Calculations on Cs3Nb2AsSe11 [Cc, No. 9] with MS2 yield an energy of formation of -0.83 eV/atom. Calculations on zirconium tin carbide MAX phase [P6_3/mmc, No. 194] with revPBE+D3 yield an elastic constant C33 of 255 GPa, an elastic constant C44 of 107 GPa and an elastic constant C66 of 91.5 GPa. With PBE0, we obtain for KZn4(BO3)3 [P2/c] (on the r2SCAN structure) a calculated least direct gap of 5.53 eV. With PBE0, we obtain for chalcopyrite ZnGeP2 [I-42d] a lattice constant a of 5.470 Å and a lattice constant c of 10.725 Å. As measured, ZnGeP2 (I-42d) has a = 5.465, c = 10.771 Å (chalcopyrite, 298 K). Calculations on tetragonal dimolybdenum nitride with DFT (LDA) yield an energy of formation of -0.55 eV/atom. Measurements on Mo2N (I41/amd) find a formation enthalpy of -69.61 kJ/mol (powder, 298 K, combustion calorimetry). Calculations on pyrophanite (manganese titanate) [R-3, No. 148] with LAK yield a lattice constant a of 5.159 Å and a lattice constant c of 14.367 Å. When it is measured, a = 5.14, c = 14.36 Å (E2_2 (ilmenite type)). With vdW-DF2, we obtain for Ba2Cu3O4Cl2 [I4/mmm, No. 139] a spin moment of Cu of 0.45 μB. In experiments on it, the ordered moment is 0.58 μB (for Cu, 5 K, neutron powder diffraction). With revPBE, we obtain for β-pyrochlore CsOs2O6 a lattice constant a of 10.305 Å. In experiments on CsOs2O6 (Fd-3m), a = 10.148 Å (beta-pyrochlore, cubic, 300 K, powder XRD). Calculations on gallium antimonide with DFT-PBEsol yield an isotropic shear modulus of 31.4 GPa, an isotropic Young's modulus of 78.2 GPa, an isotropic Poisson's ratio of 0.247, an elastic constant C11 of 80.8 GPa, an elastic constant C12 of 37.0 GPa and an elastic constant C13 of 37.0 GPa. Measurements on it find a shear modulus of 34.2 GPa (isotropic average of measured elastic constants), a Young's modulus of 88 GPa (zincblende, isotropic polycrystal average), a Poisson's ratio of 0.3 (sphalerite), a C11 of 88.39 GPa (298 K, ultrasonic wave velocities) and a C12 of 40.4 GPa (cubic, 298 K). With DFT-r2SCAN, we obtain for rock-salt ZrC [Fm-3m] an isotropic shear modulus of 172 GPa, an isotropic Young's modulus of 413 GPa, an isotropic Poisson's ratio of 0.202, an elastic constant C11 of 473 GPa, an elastic constant C12 of 109 GPa and an elastic constant C13 of 109 GPa. When it is measured, the shear modulus is 170 GPa (cubic, 293 K, polycrystal average from single-crystal data), the Young's modulus is 414 GPa (cubic), the Poisson's ratio is 0.196, the C11 is 472 GPa (cubic, single crystal, 298 K) and the C12 is 98.7 GPa (single crystal, 298 K, carbon-deficient, ZrC0.89 to ZrC0.94). With vdW-DF-cx, we obtain for CsInTe2 [C2/c, No. 15] an energy of formation of -0.72 eV/atom. Calculations on rock salt potassium bromide with r2SCAN+D4 yield an isotropic shear modulus of 8.93 GPa, an isotropic Young's modulus of 22.7 GPa, an isotropic Poisson's ratio of 0.272, an elastic constant C11 of 41.0 GPa, an elastic constant C12 of 4.4 GPa and an elastic constant C13 of 4.4 GPa. When KBr (Fm-3m) is measured, the shear modulus is 7.86 GPa (NaCl structure, polycrystal, 298 K, Voigt-Reuss-Hill average of single-crystal constants, from single-crystal elastic constants), the Young's modulus is 26.9 GPa (cubic, single crystal), the Poisson's ratio is 0.275 (rock salt, 300 K, Hill average of single-crystal constants, ultrasonic pulse), the C11 is 34.5 GPa (NaCl type, single crystal, 298 K) and the C12 is 5.6 GPa (rocksalt). Calculations on Sc3CrO6 [R-3, No. 148] with revPBE (remark: the highest polar mode's) yield a TO phonon at Γ of 590 cm⁻¹. Calculations on half-Heusler hafnium nickel tin with vdW-DF2 yield an elastic constant C33 of 191 GPa, an elastic constant C44 of 61.2 GPa and an elastic constant C66 of 61.2 GPa. With revTPSS, we obtain for zinc blende boron phosphide [F-43m, No. 216] a bulk modulus of 165 GPa. Experimentally, it has a bulk modulus of 173 GPa (zinc blende, elastic measurements). With PBE0, we obtain for delafossite copper indium oxide [R-3m, No. 166] (remark: the highest of several in any direction) a LO phonon at Γ of 724 cm⁻¹.